Formula; Symmetry; Case; Method; Remark; Result; measured
Zn3MgSTe3; Pm; P-on-Te substitution (next to 2 Mg and 2 Zn), 1/12 substitution; HSE06 hybrid DFT; -; computed occupied-unoccupied gap 0.000 eV; -
cubic MgO2; -; -; AM05; -; "computed largest spacing between adjacent energy levels near the Fermi level 3.924 eV; computed occupied-unoccupied gap 3.924 eV"; MgO2 (Pa-3): optical gap = 4.41 eV (nanostructure, UV-Vis absorption)
CaSrSi; F-43m; neutral Si vacancy, 24 atoms/cell; DFT (PBEsol); doubtful; "cell spin magnetic moment 0.500 Bohr magnetons; maximum site-projected spin moment 0.013 Bohr magnetons"; -
Ga8Co2Mn (110); Cmmm; t_film = 19.2 Å; DFT (PBEsol); -; "density of states N(E) averaged over approximately EF ± 0.2 eV 0.601 states/eV per atom; spin polarization near the Fermi level -24.22 %; maximum site-projected spin moment 1.623 Bohr magnetons"; -
HfNi4Al3; R-3m; -; r2SCAN+SOC; -; density of states N(E) averaged over approximately EF ± 0.4 eV 0.503 states/eV per atom; -
In3Ga4AlSb8; Cm; neutral Al-on-Ga antisite (site 3 of 4), 48-atom cell, from the pure elements; mBEEF; doubtful: it includes the strain energy of another functional's geometry; formation energy E_f -0.2 eV; -
CuZn3Mg2Sr2Si4; Cm; -; PET-OMat-S (machine-learned potential); -; volume per atom 20 A^3/atom; -
Fe2ScYCGe2; Cm; -; r2SCAN meta-GGA; -; "unit-cell edge length a 10.45 Å; lattice parameter b 3.886 Å; c lattice constant 6.646 Å"; -
Sr4Bi2O; P21/m; neutral Sr vacancy (site 3 of 3), 28-atom cell; DD-PBE0; -; "computed largest spacing between adjacent energy levels near the Fermi level 0.688 eV; computed occupied-unoccupied gap 0.688 eV"; -
Al5Ni2Co2Ru; Cm; -; MACE-MPA-0 (machine-learned potential); -; softest optical mode frequency at q = 0 (negative if unstable) 106.0 cm^-1; -
SbGaTe3; P-1; neutral Te vacancy (site 1 of 3), 30-atom cell, μi = μi(pure element); r2SCAN+D3(BJ); -; formation energy E_f 1.6 eV; -
Al3In2P2As3 (100); C2; t_film = 18.2 Å; TM; -; ionization potential (IP) 4.7 eV; -
Sn5Se4 (010); P21/c; t_film = 11.4 Å; r2SCAN meta-GGA; -; ionization potential (IP) 4.4 eV; -
RuTi4 (10-10); R-3m; t_film = 7.7 Å; r2SCAN meta-GGA; -; "mean nearest-neighbour distance 2.529 Å; slab thickness between the outermost nuclei 6.639 Å; min. internuclear distance 2.335 Å"; -
PtY2Si (001); P21/m; t_film = 7.3 Å; r2SCAN meta-GGA; doubtful; density of states N(E) averaged over approximately EF ± 0.2 eV 0.280 states/eV per atom; -
ZnSnAsSb; Cc; -; AM05; -; computed Eg 0.0 eV; -
In4Ga3N7; R3m; neutral Cu interstitial, 42-atom cell, from the pure elements; DFT (PBEsol); -; formation energy E_f 3.0 eV; -
InRh2Y2; Immm; -; vdW-DF3-opt1; -; computed Eg 0.0 eV; -
ZnTlLiSe2; C2/m; neutral Zn antisite on the Tl site, 30-atom cell, μi = μi(pure element); DFT (PBEsol); -; formation energy E_f 1.4 eV; -
Sc6GeSe2S3; C2/m; -; HSE06 hybrid DFT; doubtful: it includes the strain energy of another functional's geometry; ΔEf -1.8 eV/atom; -
Sn3PdLa3Ge2 (10-10); P-62m; t_film = 6.6 Å; r2SCAN meta-GGA; -; "mean nearest-neighbour distance 2.883 Å; slab thickness between the outermost nuclei 5.101 Å; min. internuclear distance 2.736 Å"; -
K2BF6 (010); Cm; t_film = 10.4 Å; HSE06 hybrid DFT; doubtful: it includes the strain energy of another functional's geometry; surface energy σ 0.1 J/m2; -
Ni3PdCo4 (010); C2/m; t_film = 6.3 Å; r2SCAN meta-GGA; -; total magnetic moment per atom 1.3 μB per atom; -
CuAuNi2 (100); I-4m2; t_film = 3.7 Å; DFT-LDA; -; "density of states N(E) averaged over approximately EF ± 0.2 eV 1.400 states/eV per atom; spin polarization near the Fermi level -61.52 %; maximum site-projected spin moment 0.450 Bohr magnetons"; -